DFT results

We ran r²SCAN on ordered Li2Mg0.5Zn0.5O2 (I-42m, #121) and found that its E_f is -2.0 eV/atom.

When the nickel palladium oxide NiPd2O3 (R-3m, #166) is calculated with r²SCAN+U, the E_f is -0.6 eV/atom.

We ran r²SCAN+rVV10 on BiPtS3 (P21/m) and found that its E_f is -0.4 eV/atom.

We ran r²SCAN on intermetallic Lu2Co3Ru (P6_3/mmc, #194) (spin polarization neglected) and found that its E_f is -0.1 eV/atom.

We ran r²SCAN on GeMo2N4 (Aea2, #41) and found that its E_f is -0.4 eV/atom.

We ran r²SCAN on BaNi3Se4 (P-1) (no spin) and found that its E_f is -0.8 eV/atom.

When Sc2SiTe5 (P-1, #2) (spin polarization neglected) is calculated with r²SCAN+rVV10, the E_f is -0.9 eV/atom.

We ran r²SCAN+rVV10 on the potassium technetium arsenide KTcAs (P4/nmm, #129) and found that its E_f is -0.3 eV/atom.

When Zr2SiN4 (Fd-3m, #227) is calculated with r²SCAN, the E_f is -1.3 eV/atom.

We ran r²SCAN+rVV10 on IrI2Br2 (P-1, #2) and found that its E_f is -0.2 eV/atom.

We ran r²SCAN on the manganese copper silicide Mn3Cu4Si (P-6m2, #187) and found that its E_f is 0.0 eV/atom.

We ran r²SCAN+rVV10 on CuTe (copper monotelluride) (P4/nmm, #129) (spin polarization neglected) and found that its E_f is -0.1 eV/atom. In the lab, CuTe (Pmmn) shows a formation enthalpy of -23.5 kJ/mol (give or take 0.016, at 298 K, from the electromotive force of cells).